First-principles data

With DFT-PBE, we obtain for ordered Hf<sub>0.5</sub>Zr<sub>0.5</sub>O<sub>2</sub> in P-42<sub>1</sub>m, No. 113 a calculated band gap of 3.79 eV. With HSE06@PBE, we obtain for ordered Ge<sub>0.5</sub>Sn<sub>2</sub>Si<sub>0.5</sub>N<sub>4</sub> in Pm, No. 6 a calculated band gap of 1.86 eV. With DFT (LDA), we obtain for the (010) surface of TiSnO4 in Cmmm (10.1 Å film) a calculated band gap of 1.56 eV. Experiment gives SSn (Pnma) a band gap of 1.06 eV (single crystal, 300 K, indirect, XPS and IPES). With HSE06@PBE, we obtain for SSn in Pnma, No. 62 a calculated band gap of 1.05 eV. Measurements on MgO3Si (enstatite, Pbca) find a band gap of 8.8 eV (300 K, normal-incidence specular reflectance). With DFT-PBEsol, we obtain for akimotoite (MgO<sub>3</sub>Si) in R-3, No. 148 a calculated band gap of 5.75 eV. Calculations on the (110) surface of Zr2OsCu in P4/mmm (9.2 Å film) with DFT-PBEsol yield a calculated band gap of 0.00 eV. Measurements on bulk GaN (zinc blende, F-43m) find a band gap of 3.28 eV (direct). Calculations on the cubic GaN(110) surface (9.6-Å-thick slab) with PBE0@PBE yield a calculated band gap of 3.51 eV. With DFT (LDA), we obtain for the (010) surface of Cd2SnO4 in Pbam (14.9 Å film) a calculated band gap of 0.52 eV. With DFT-PBEsol, we obtain for a (111) film of MnNi3 (about 8 Å thick, with Pd for the outermost Ni) a calculated band gap of 0.00 eV. With HSE06@PBE, we obtain for Mo<sub>2</sub>S<sub>2</sub>Se<sub>4</sub>W in Cm, No. 8 a calculated band gap of 1.26 eV. With vdW-DF-cx, we obtain for a sheet of TaNb2Se6 in C2/m (2 layers) a calculated band gap of 0.00 eV. Calculations on the FeSTe(010) surface in Pmn2<sub>1</sub>, No. 31 (4.9-Å-thick slab) with DFT-r2SCAN (remark: doubtful) yield a calculated band gap of 0.00 eV. Calculations on ordered ZnGa<sub>0.5</sub>AlIn<sub>0.5</sub>O<sub>4</sub> in C2/m, No. 12 with DFT-PBEsol yield a calculated band gap of 2.26 eV. As measured, Ni2Se2Tl (I4/mmm) has a band gap of 0 eV (a metal, no gap). With DFT-PBEsol, we obtain for Ni<sub>2</sub>Se<sub>2</sub>Tl in I4/mmm, No. 139 a calculated band gap of 0.00 eV. When GeS2 (amorphous) is measured, the optical gap is 3.07 eV (298 K, Tauc gap). Calculations on GeS2 in Fdd2 with optB88-vdW yield a calculated band gap of 2.18 eV. Experiment gives bulk PdSi (B31, Pnma) a band gap of 0 eV (a metal, no gap). Calculations on the (001) surface of MnP-type PdSi in Pnma (15.2 Å film) with r2SCAN+rVV10+SOC yield a calculated band gap of 0.00 eV.